{"compound": "rhombohedral LaAlO3", "space_group": "R-3c", "system": "+3% biaxial strain in the (11-20) plane, other dimensions held", "method": "DFT-PBEsol", "lowest optical phonon at the zone centre (negative if imaginary) [cm⁻¹]": -58.80, "mean electronic relative permittivity": 4.741, "long-wavelength refractive index (mean over directions)": 2.178, "experiment": "unstrained LaAlO3 (R-3c): refractive index 2 (single crystal, at 611 nm); unstrained LaAlO3 (perovskite, R-3c): electronic permittivity 4.51 (single crystal, FTIR reflectivity with factorized TO-LO fit)"}
{"compound": "Mg5Se4Te", "space_group": "I-4m2", "method": "revPBE+D3(BJ)", "volume [Å³/atom]": 27.1}
{"compound": "trigonal GaAl2As3", "space_group": "P3m1, no. 156", "system": "under biaxial strain of +1.5% in the (0001) plane", "method": "HSE06@PBE", "calculated band gap [eV]": 1.55}
{"compound": "nickel", "method": "DFT-PBE", "remark": "doubtful", "elastic constant C11 [GPa]": 281.8, "experiment": "C11 250 GPa (rounded values)"}
{"compound": "orthorhombic Nb6Mn3Ni3C2", "space_group": "Imm2, no. 44", "method": "DFT-PBE", "lattice constant a [Å]": 8.051, "lattice constant b [Å]": 8.076, "lattice constant c [Å]": 11.42}
{"compound": "orthorhombic GeSi2O6", "space_group": "C222, no. 21", "system": "under biaxial strain of -0.8% in the (001) plane", "method": "DFT-r2SCAN", "volume [Å³/atom]": 14.4}
{"compound": "rhombohedral RhPt", "space_group": "R-3m, no. 166", "method": "DFT-PBE", "volume [Å³/atom]": 14.8}
{"compound": "tetragonal CsGaF4", "space_group": "I-4m2, no. 119", "method": "HSE06@PBE", "calculated smallest direct gap [eV]": 8.019}